MACE-MPA-0+D3(BJ) (machine-learned potential) gives CdI2-type SiS2 (P-3m1) (+1.5% biaxial strain in the (0001) plane) an average volume per atom of 19 A^3/atom. Measurements on unstrained SiS2 (I-42d) find a volume of 21.34 Å³/atom (diffraction).